First-principles data

Crystal & Space group & System & measured & Theory & Remark & Result \\
\hline
In$_{2}$PAs & R3m & - & - & RPBE & - & cell volume per atom 29 Å³ per atom \\
cubic vanadium monoxide & - & - & volume = 8.57 Å³/atom (diffraction) & PBE & not the ground state & cell volume per atom 10 Å³ per atom \\
K$_{5}$CuSb$_{2}$ & R$\bar{3}$m & +1.2% (0001) biaxial strain & - & LDA & - & calculated band-gap energy 0.9 eV \\
grattarolaite (Fe3PO7) & R3m & - & - & MACE-MPA-0 (machine-learned potential) & not the ground state; without LO-TO splitting & maximum zone-center phonon frequency (no LO-TO splitting) 928 1/cm \\
Na$_{2}$SnMoO$_{6}$ & R$\bar{3}$ & - & - & LAK & doubtful & CBM effective mass 1.24 m₀ \\
Sc2MnSe4 & Fd-3m & - & a = 11.11 Å (spinel) & PBE & - & unit-cell edge length a 11.14 Å; density 4.430 g/cc; mean nearest-neighbour distance 2.581 Å \\
alpha-quartz germanium dioxide & P3$_{1}$21 & - & - & PW91 & doubtful: it includes the strain energy of another functional's geometry & E − E(Pbcn) -36.10 meV per atom \\
BiSbSeTe2 & R3m & - & - & r2SCAN+D3(BJ) & - & calculated band-gap energy 0.3 eV \\
Hf$_{4}$AgCu & C2/m & - & - & MACE-MPA-0 (machine-learned potential) & - & K$_{0}$ 127 GPa \\
Ge$_{3}$Si & C2/m & ε$_{biax}$ = +1.6% in the (100) plane, all other strains zero & - & PBE & doubtful: the gap is so narrow that the bands may be crossed or inverted & calculated lowest direct bandgap 0.331 eV \\
CuAu-I-type Ga$_{2}$SbAs & - & - & GaAs0.5Sb0.5 (alloy, F-43m): band gap = 0.81 eV & WC+SOC & - & calculated band-gap energy 0.0 eV \\
Pb$_{2}$HfZrO$_{6}$ & I4/m & - & - & PBE & - & CBM effective mass 0.31 m₀ \\